## Cd2MgS3 (#156), neutral Mg vacancy defect (VMg), 24-site supercell
r2SCAN meta-GGA results
remark: doubtful: the moment doesn't fit the electron count, so bands are partly filled on this k-mesh
M_tot per cell: 1.838 μB
largest local magnetic moment (spin contribution): 0.267 μB

## ordered Cs0.25K0.75 (#123)
WC results
average DOS within approximately ±0.4 eV of the Fermi level: 0.888 states/eV per atom

## CdInGaO4 (#74)
HSE06@PBE results
calculated largest spacing between adjacent energy levels near the Fermi level: 2.424 eV
calculated energy separation between the highest filled and lowest empty states: 2.424 eV

## PdSn, (010) thin film, ≈8 Å thick, Pd → Au substitution at the outermost Pd sites
DFT-LDA results
electron work function: 4.75 eV

## ordered In0.5Ga0.5Sb(0 1 0) slab (#8), 5.7 Å thick
r2SCAN+D3(BJ)-ATM results
average DOS within approximately ±0.2 eV of the Fermi level: 0.348 states/eV per atom

## In2GaAsSb2(11-20) slab (#156), 8.8 Å thick
GGA-PBE results
ionization potential (IP): 4.63 eV

## AlB2N3, sheet
GGA-PBEsol results
frequency of the highest optical mode at Γ in the computed cell: 1211 cm-1

## ordered Ge0.8Si0.2 (#12)
GGA-PBE results
cell volume per atom: 23.2 Å³/atom

## Sc2AlN3(1 1 0) slab (#139), 6.6 Å thick
r2SCANh results
conduction band minimum below the vacuum level: 2.17 eV

## ordered Sn0.2Si0.8C (#156), Sb substituting for Si (SbSi) (site 1 of 4), substituted fraction x = 1/16
PET-MAD-S 1.6 (machine-learned potential) results
substitution energy E_sub: 3.17 eV

## ordered Ge1.5Si1.5C (#156)
GFN1-xTB (tight binding) results
average DOS within approximately ±0.4 eV of the Fermi level: 0.113 states/eV per atom

## Zn5S3SeTe (Imm2)
r2SCAN meta-GGA results
a-axis length: 3.967 Å
b: 3.968 Å
lattice parameter c: 27.73 Å

## WN (P63mc), (10-10) surface, 7.6 Å film
GGA-PBEsol results
remark: doubtful: it includes the strain energy of another functional's geometry
surface energy σ: 1.63 J/m²

## Nb3CN2 (#71)
PET-OMat-S (machine-learned potential) results
incompressibility: 277 GPa

## SrSnMoO6 (#149)
r2SCAN meta-GGA results
calculated largest spacing between adjacent energy levels near the Fermi level: 2.381 eV
calculated energy separation between the highest filled and lowest empty states: 2.381 eV

## gallium(III) sulfide(1 0 0) slab (#44), 5.4 Å thick
HSE06 hybrid DFT results
calculated minimum vertical band gap: 3.092 eV
experiment: bulk Ga2S3 (Cc): band gap = 2.8 eV

## ordered Ga0.5Al0.5P (#115), Cd substituting for Al (CdAl), substituted fraction x = 1/8
GGA-PBEsol results
remark: doubtful: it includes the strain energy of another functional's geometry
substitution energy E_sub: 1.93 eV

## SiCO4(1 1 0) slab (#20), 4.4 Å thick
PBE+D3(BJ) results
ionization potential (IP): 8.25 eV

## ordered In0.2Ga0.8P(0 1 0) slab (#8), 5.8 Å thick
DFT-LDA results
calculated minimum vertical band gap: 0.780 eV

## cubic lithium sulfide, Cd substituting for Li (CdLi), substituted fraction x = 1/32
rSCAN results
M_tot per cell: 1 μB
largest local magnetic moment (spin contribution): 0.229 μB

## HfZrSi2O8 (#119), neutral antisite Zr on the Si sublattice (ZrSi) (site 2 of 2), relative to the pure elements, supercell of 36 atoms
SevenNet-l3i5+D3(BJ) (machine-learned potential) results
formation energy E_f: 1.88 eV

## FeB-type titanium monosilicide(1 0 0) slab, 9.8 Å thick
r2SCAN meta-GGA results
electron work function: 2.92 eV

## NiPt (#166)
GGA-PBEsol results
average DOS within approximately ±0.2 eV of the Fermi level: 1.496 states/eV per atom
mean Fermi velocity ⟨v_F⟩: 3.290 10⁵ m/s
electron spin polarization in an energy window around E_F: -62.64 %
largest local magnetic moment (spin contribution): 0.755 μB
experiment: Ni0.5Pt0.5 (alloy, Fm-3m): ordered moment = 0.28 μB (for Ni, magnetic diffuse neutron scattering)

## TlI (Fm-3m), (001) surface, 10.7 Å film
HSE06 hybrid DFT results
calculated minimum vertical band gap: 3.193 eV
experiment: bulk TlI (Cmcm): band gap = 2.79 eV

## Ga2AlAs3(0 1 0) slab (#44), 18.3 Å thick
revTPSS results
conduction band minimum below the vacuum level: 4.18 eV

## NaBi3(0001) slab (#194), 5.6 Å thick
PBE+D3(BJ) results
average DOS within approximately ±0.2 eV of the Fermi level: 0.629 states/eV per atom

## CuSnO2 (#99), two-dimensional (2D) nanosheet, 2L
PBE+D3(BJ) results
electron work function: 5.17 eV

## TaW2MoS8 (#25), vanadium substituting for Mo, substituted fraction x = 1/4
PBE+D3(BJ) results
a-axis length: 3.195 Å
b: 11.95 Å
lattice parameter c: 5.537 Å
average bond length at the dopant site (6 nearest neighbors): 2.359 Å
volumetric strain based on volume per atom: -0.318 %

## ordered PbSe0.5Te0.5(11-20) slab (#166), 6.7 Å thick
GGA-PBEsol results
mean nearest-neighbour (NN) spacing: 3.028 Å
geometric slab thickness excluding atomic radii: 4.547 Å
shortest interatomic contact: 2.970 Å

## Cd2HgSe3 (#156), neutral Cd vacancy defect (VCd) (site 2 of 2), 24-site supercell
GGA-PBEsol results
avg. 1NN radial relaxation around the defect (+ outward, − inward): -0.194 Å
maximum change in position of a host atom: 0.234 Å

## CdZnNCl(11-20) slab (#160), 6.9 Å thick
PBE+D3 results
ionization potential (IP): 4.73 eV

## Fe4Co (I4/m), (110) surface, 4.4 Å film
GGA-PBEsol results
average DOS within approximately ±0.2 eV of the Fermi level: 1.145 states/eV per atom
electron spin polarization in an energy window around E_F: -66.29 %
largest local magnetic moment (spin contribution): 2.885 μB